With LDA+SOC, we obtain for Ni$_2$Pd$_3$La (P6/mmm) a density of states within about 0.2 eV of the Fermi level of 1.013 states/eV per atom.

Calculations on NiFe$_3$Nb$_2$ (R$\bar{3}$m) (spins up-up-down) with mBEEF (remark: doubtful) yield an energy relative to the parallel start of 167.8 meV per Fe atom.

Calculations on AlGa$_5$YN$_7$ (R3m) with HSE06 hybrid DFT yield a computed smallest direct gap of 1.969 eV.

Calculations on K$_2$BaSnI$_6$ (No. 146) (at 1 GPa) with SCAN0 yield a computed band gap of 4.45 eV.

With HSE06 hybrid DFT, we obtain for AsNO (I212121) (on the lattice of PNO) a mean electron mass of 0.41 m_e.

With r2SCAN meta-GGA, we obtain for Sn$_4$GaZn$_3$Sr$_2$ (P$\bar{4}$m2) a computed band gap of 0.00 eV.

With r2SCAN meta-GGA, we obtain for AlIn$_2$P$_2$As (P3m1) (+1.6% biaxial strain in the (0001) plane) a mean electron mass of 0.09 m_e.

With mTASK, we obtain for ScP (P$\bar{6}$m2) (+3% uniaxial strain along [11-20], other dimensions held) a density of states within about 0.2 eV of the Fermi level of 0.058 states/eV per atom.

Calculations on Sr$_2$Ca$_2$AsBiO (I4mm) (+3% biaxial strain in the (110) plane) with HLE17 yield a median energy of the optical transitions of 3.865 eV.

With HSE06+D3(BJ), we obtain for gray As (R$\bar{3}$m) (+4.5% uniaxial strain along [11-20]) a volume of 20.5 Å³/atom. Experiment gives unstrained As (R-3m) a volume of 21.52 Å³/atom (299 K, diffraction).

With MACE-MPA-0 (machine-learned potential), we obtain for Sn$_3$Cu$_3$Ag (I4mm) a shear modulus (Hill average) of 5.16 GPa, a Young's modulus (Hill average) of 15.00 GPa, an elastic constant C11 of 75.40 GPa, an elastic constant C12 of 59.78 GPa, an elastic constant C13 of 41.84 GPa and an elastic constant C33 of 59.26 GPa.

With Stillinger-Weber (force field), we obtain for Zn$_3$Cd$_3$S$_2$Se$_4$ (P3m1) a shear modulus (Hill average) of 33.89 GPa, a Young's modulus (Hill average) of 86.36 GPa, an elastic constant C11 of 116.8 GPa, an elastic constant C12 of 42.54 GPa, an elastic constant C13 of 36.50 GPa and an elastic constant C33 of 109.7 GPa.

Calculations on LaFeO3 (Imma) (+1.6% biaxial strain in the (001) plane) with DFT (PBEsol) yield a density of states within about 0.2 eV of the Fermi level of 0.546 states/eV per atom, a spin polarisation near the Fermi level of -62.61 % and a largest spin moment on one atom of 2.527 μB. As measured, unstrained LaFeO3 (orthorhombic perovskite, Pnma) has an ordered moment of 3.9 μB (for Fe).

Calculations on ZrIn$_2$Cl$_6$ (R$\bar{3}$) (on the lattice of In2ZrBr6) with HSE06 hybrid DFT yield a computed band gap of 3.70 eV.

Calculations on NbTl$_2$Br$_2$I$_4$ (I4/mmm) with PBEsol+DMFT yield a largest lasting moment of a d shell in the paramagnet of 0.981 μB and a largest instantaneous moment of a d shell of 1.734 μB.

Calculations on Ga$_2$Co$_3$Ni$_3$ (Pmmm) with CHGNet 0.3.0 (machine-learned potential) yield a volume of 11.5 Å³/atom.

Calculations on Bi$_2$Yb$_4$O (I4/mmm) with MACE-MPA-0 (machine-learned potential) yield a bulk modulus of 62 GPa.

With DFT (PBEsol), we obtain for Au$_2$Pd$_6$Mo (C2/m) a computed band gap of 0.00 eV.

With rVV10, we obtain for α-SnO (P4/nmm) (+2.4% shear strain between [001] and [110]) an energy relative to the unstrained cell of 0.793 meV/atom and a shear stress of 0.571 GPa.

With MACE-MPA-0 (machine-learned potential), we obtain for CdAl2O4 (P-42m) a bulk modulus of 103 GPa.

Calculations on anatase-type ZrO$_2$ (I4$_1$/amd) with r²SCAN+rVV10 yield an energy of formation of -3.73 eV/atom. When ZrO2 (monoclinic, P21/c) is measured, the formation enthalpy is -258.5 kcal/mol (298 K).

Calculations on La4PdPt3Si4 (P1) (Cm order) with r²SCAN-L yield a density of states within about 0.4 eV of the Fermi level of 0.641 states/eV per atom.

Calculations on RhMo (P4/mmm) (-0.8% biaxial strain in the (001) plane) with LAK yield a computed band gap of 0.00 eV. Experiment gives unstrained RhMo (phase not stated) a band gap of 0 eV (a metal, no gap).

With DFT (PBEsol), we obtain for Sn$_3$Ag$_3$Cu$_4$ (P3m1) (-3% biaxial strain in the (0001) plane) a volume of 17.9 Å³/atom.